Calculations on AlAgLi$_{2}$ (space group F$\bar{4}$3m) with GGA-PBEsol yield a density of states within about 0.4 eV of the Fermi level of 0.326 states/eV per atom.

With DFT-LDA, we obtain for Sn$_{2}$ZrGeSi$_{2}$N$_{8}$ (space group Pm) a computed band gap of 1.80 eV.

With MACE-MPA-0 (machine-learned potential), we obtain for VZrHf$_{2}$N$_{4}$ (space group Cmmm) a volume of 11.2 Å³/atom.

Calculations on Ir incorporated on the Pd sublattice (Ir$_\text{Pd}$) in PdCaBr$_{6}$ (space group R$\bar{3}$) (1 in every 4 substituted) with r²SCAN (remark: doubtful: it includes the strain energy of another functional's geometry) yield a substitution energy of -0.02 eV.

When Cu2O (Pn-3m) is measured, the band gap is 2.17 eV. With GGA-PBEsol, we obtain for Cu2O (space group Pn-3m) a computed widest gap near the Fermi level of 0.561 eV and a computed gap between filled and empty levels of 0.561 eV.

Calculations on the (110) facet of Co$_{2}$Fe$_{5}$ (space group C2/m) (11.5 Å thick) with GGA-PBEsol yield a surface energy of 2.96 J/m2.

Calculations on a (010)-oriented slab of FeSb$_{2}$ (about 13 Å thick, with tin in place of the outermost antimony) with DFT-LDA yield a magnetic moment of 0.24 μB/atom.

With GGA-PBE, we obtain for CoFe$_{4}$ (space group I4/mmm) a magnetic moment of 2.34 μB/atom.

With r²SCAN, we obtain for Sb incorporated on the As sublattice (Sb$_\text{As}$) in Sr$_{4}$As$_{2}$O (space group I4/mmm) (1 in every 10 substituted) a substitution energy of 0.21 eV.

With r²SCAN, we obtain for a (100) film of Hf4PtCd (about 12 Å thick ({001} on the underlying tetragonal axes)) a density of states within about 0.2 eV of the Fermi level of 0.959 states/eV per atom.

With optB88-vdW, we obtain for the (110) surface of MgHfN2 (space group I-42d) (6.9 Å film) an ionization potential of 3.77 eV.

With GGA-PBEsol, we obtain for the (10$\bar{1}$1) facet of Mo$_{2}$WNb$_{2}$ (space group R$\bar{3}$m) (11.3 Å thick) a density of states within about 0.2 eV of the Fermi level of 0.778 states/eV per atom.

Calculations on Ti6CN5 (space group Cmmm) with SevenNet-0 (machine-learned potential) yield a bulk modulus of 277 GPa.

With PET-OMAD-S (machine-learned potential), we obtain for In incorporated on the Al sublattice (In$_\text{Al}$) in Al$_{2}$Mg (space group I4$_{1}$/amd) (+1.5% (001) epitaxial strain, dopant fraction 1/16) a substitution energy of 0.24 eV.

Calculations on the (110) facet of AgLiF$_{2}$ (space group Pmn2$_{1}$) (8.5 Å thick) with GGA-PBE yield a surface energy of 0.19 J/m2.

Calculations on the (10$\bar{1}$0) facet of 4H-SiC (space group P6$_{3}$mc) (H-terminated 10.7 Å slab) with GGA-PBEsol yield an electron affinity of 2.52 eV.

Calculations on Cd$_{4}$S$_{3}$Te (space group Pmm2) with GGA-PBEsol yield an elastic Debye temperature of 200.2 K.

With GGA-PBE, we obtain for Al incorporated on the Si sublattice (Al$_\text{Si}$) in alpha-ThSi2-type LaSi$_{2}$ (1 in every 20 substituted) a lattice constant a of 4.335 Å, a lattice constant c of 13.95 Å, a mean distance from the doped site to its 3 nearest neighbours of 2.442 Å and a change in volume per atom of 0.520 %.

With PBE+D3(BJ), we obtain for Bi substituting for Se (site 3 of 3) in WSeS (space group P3m1) (8.33% Bi) (remark: doubtful: the moment doesn't fit the electron count, so bands are partly filled on this k-mesh) a net spin moment of the cell of 0.746 μB and a largest spin moment on one atom of 0.106 μB.

Calculations on a neutral vacancy on the B sublattice (V$_\text{B}$) in BP (space group Imm2) (biaxially strained by -1.2% in the (110) plane, supercell of 32 atoms, boron-rich) with PBE+D3(BJ) (remark: doubtful: it includes the strain energy of another functional's geometry) yield a formation energy of 4.09 eV.

Calculations on a two-dimensional structure of epsilon-GaTe (2 ML) with r2SCAN+rVV10 (remark: doubtful) yield an electron affinity of 3.93 eV.

Calculations on Zn incorporated on the Li sublattice (Zn$_\text{Li}$) in LiNaN$_{2}$O$_{6}$ (space group R$\bar{3}$) (1 in every 4 substituted) with SevenNet-l3i5 (machine-learned potential) yield a substitution energy of 1.66 eV.

In the lab, Sc2Si2O7 (C2/m) shows a volume of 11.47 Å³/atom (diffraction). Calculations on thortveitite (Sc2Si2O7) (space group C2/m) with SevenNet-l3i5 (machine-learned potential) yield a volume of 11.8 Å³/atom.

With r2SCAN+rVV10, we obtain for a sheet of BiSbTe3 (space group R3m) (2 layers) (remark: doubtful) an ionization potential of 4.98 eV.